With r²SCAN, we obtain for L12 LaSn3 (Pm-3m) a mean Fermi velocity of 6.625 10⁵ m/s, a shear modulus (Hill average) of 29.80 GPa, a Young's modulus (Hill average) of 76.74 GPa, an elastic constant C11 of 88.62 GPa, an elastic constant C12 of 45.91 GPa and an elastic constant C44 of 37.26 GPa. Experiment gives it a Young's modulus of 64 GPa (nanoindentation), a C11 of 70.5 GPa (295 K, inelastic neutron scattering), a C12 of 42 GPa (295 K, inelastic neutron scattering) and a C44 of 33.5 GPa (295 K, inelastic neutron scattering).

With PBEsol, we obtain for AgI (Fm-3m) a calculated smallest direct gap of 2.473 eV. When AgI (P63mc) is measured, the band gap is 2.8 eV.

With PBE, we obtain for IrLaKO₄ (I4mm) a density of 7.314 g/cm³, a mean distance to the nearest neighbour of 2.127 Å, a lattice constant a of 3.946 Å, a lattice constant c of 12.66 Å and a mean distance from the K site to its 9 nearest neighbours of 2.785 Å.

With SevenNet-l3i5+D3(BJ) (machine-learned potential), we obtain for Ti₃SiO₈ (Cmmm) ([010], [100] shear strain component = +1.2%) an energy relative to the unstrained cell of 0.219 meV/atom and a shear stress of 0.594 GPa.

With r²SCAN, we obtain for ordered Mg₀.₅Zn₀.₅O (C2/m) (uniaxial strain ε = +3% along [010]) a longest distance from Zn to its first shell of neighbours of 2.171 Å and a mean transverse strain of -0.706 %.

Calculations on TaNbV2O10 (Pm) (-2.4% biaxial strain in the (100) plane) with PBEsol yield a lowest optical phonon at the zone centre (negative if imaginary) of 29.82 cm⁻¹, a mean electronic relative permittivity of 5.372 and a long-wavelength refractive index (mean over directions) of 2.318.

Calculations on thorium oxide selenide (P4/nmm) with PBE0 yield a calculated band gap of 2.15 eV. In experiments on it, the band gap is 1.65 eV (single crystal, single-crystal optical absorption).

With PBEsol, we obtain for HfAu2 (I4/mmm) (at 8 GPa) a lattice constant a of 3.465 Å, a lattice constant c of 8.570 Å, a density of 18.48 g/cm³, a mean distance to the nearest neighbour of 2.830 Å, a shortest distance from Hf to its first shell of neighbours of 2.842 Å and a longest distance from Hf to its first shell of neighbours of 2.846 Å. Experimentally, HfAu2 (MoSi2 type, I4/mmm) at ambient pressure has a = 3.52 Å.